Simulation summary

FeRuS$_{4}$ (space group P2/m), +1% biaxial strain in the (010) plane by GGA-PBEsol => volume 14.2 Å³/atom
PbTi2GeO6 (space group P4mm) by LAK => volume 13.8 Å³/atom
NiNa$_{2}$Se$_{2}$O$_{6}$ (space group R$\bar{3}$m) by PBE+U => volume 13.6 Å³/atom
SnSi$_{5}$C$_{6}$ (space group P3m1) by GFN1-xTB (tight binding) => volume 11.6 Å³/atom
OsCs$_{2}$Cl$_{3}$Br$_{3}$ (space group Fmm2) by GGA-PBEsol => volume 30.9 Å³/atom
Fe$_{4}$LaP$_{12}$ (space group Im$\bar{3}$), +0.5% biaxial strain in the (001) plane by MACE-MPA-0 (machine-learned potential) => volume 14.2 Å³/atom [measured: unstrained Fe4LaP12 (Im-3): volume 14.13 Å³/atom (diffraction)]
ScBi2GaO6 (space group R3), -1.5% uniaxial strain along [0001] by GGA-PBE => volume 13.3 Å³/atom
Sn$_{2}$SiGeO$_{8}$ (space group Pmmm) by MACE-MPA-0 (machine-learned potential) => volume 10.8 Å³/atom
Ga$_{5}$InAs$_{6}$ (space group P3m1) by r²SCAN => volume 23.7 Å³/atom
CoMnP (space group Pnma), -2.25% biaxial strain in the (001) plane by MACE-MPA-0 (machine-learned potential) => volume 10.9 Å³/atom [measured: unstrained CoMnP (Pnma): volume 11.64 Å³/atom (diffraction)]
TaBiSe$_{4}$ (space group I4$_{1}$/amd) by PET-MAD-S 1.6 (machine-learned potential) => volume 52.6 Å³/atom
ordered Ni$_{2}$Ge$_{0.5}$Sn$_{0.5}$ (space group P$\bar{6}$m2), at 2.5 GPa by GGA-PBEsol => volume 12.3 Å³/atom
ordered Hf$_{0.25}$Zr$_{0.75}$O$_{2}$ (space group P$\bar{4}$m2), +2.4% uniaxial strain along [110] by r²SCAN => volume 11.4 Å³/atom
Hg2Zn2S3Se (space group P3m1) by GGA-PBE => volume 24.5 Å³/atom
ordered Ta$_{0.5}$Nb$_{0.5}$Se$_{4}$ (space group P422) by MACE-MPA-0 (machine-learned potential) => volume 23.1 Å³/atom
rock-salt PbSe (space group Fm$\bar{3}$m) by r²SCAN => volume 29.5 Å³/atom [measured: volume 28.45 Å³/atom (120 K, diffraction)]
MgHgS2 (space group R3m), +3% biaxial strain in the (0001) plane by r²SCAN => volume 25.1 Å³/atom
CrSe2 (space group P-3m1) by optB88-vdW => volume 20.9 Å³/atom
Ba2TiTaO6 (space group P4/mmm), -2.25% biaxial strain in the (001) plane by MACE-MPA-0 (machine-learned potential) => volume 13.5 Å³/atom
MoN (space group P63/mmc), +1.6% biaxial strain in the (0001) plane by r²SCAN => volume 10.2 Å³/atom [measured: unstrained MoN (P63mc): volume 10.01 Å³/atom (diffraction)]
Sn$_{2}$Ni$_{3}$Sb$_{2}$ (space group C2/m), -1% biaxial strain in the (100) plane by optB88-vdW => volume 19.0 Å³/atom
C14 Laves phase Fe$_{2}$Nb by GGA-PBE => volume 13.0 Å³/atom
Cs2AuInBr6 (space group Fm-3m), at 0.5 GPa by GGA-PBE => volume 34.2 Å³/atom
AuGaNCl (space group R3m) by GGA-PBEsol => volume 14.9 Å³/atom
Nb (space group Im$\bar{3}$m), at 4 GPa by GGA-PBEsol => volume 17.1 Å³/atom [measured: Nb (Im-3m) at ambient pressure: volume 17.98 Å³/atom (diffraction)]
ferroelectric NbLiO$_{3}$ by MACE-MPA-0 (machine-learned potential) => volume 11.2 Å³/atom [measured: volume 10.63 Å³/atom (293 K, diffraction)]
Ru$_{4}$Ge$_{3}$C (space group R3), +0.5% uniaxial strain along [0001] by PET-OMat-S (machine-learned potential) => volume 13.8 Å³/atom
Pd$_{3}$Ti$_{2}$ (space group Cmcm) by GGA-PBE => volume 15.7 Å³/atom [measured: volume 15.33 Å³/atom (diffraction)]
Mn$_{2}$Sr$_{3}$P$_{2}$As$_{2}$ (space group C2/c) by GGA-PBE => volume 25.3 Å³/atom
TiCoSi (space group Pnma) by GGA-PBEsol => volume 12.6 Å³/atom
HfTeF$_{2}$ (space group P4/mmm), +2% biaxial strain in the (001) plane by PET-MAD-S 1.6 (machine-learned potential) => volume 24.9 Å³/atom
AlIn$_{5}$Cu$_{3}$ (space group P3m1) by MACE-MPA-0 (machine-learned potential) => volume 20.9 Å³/atom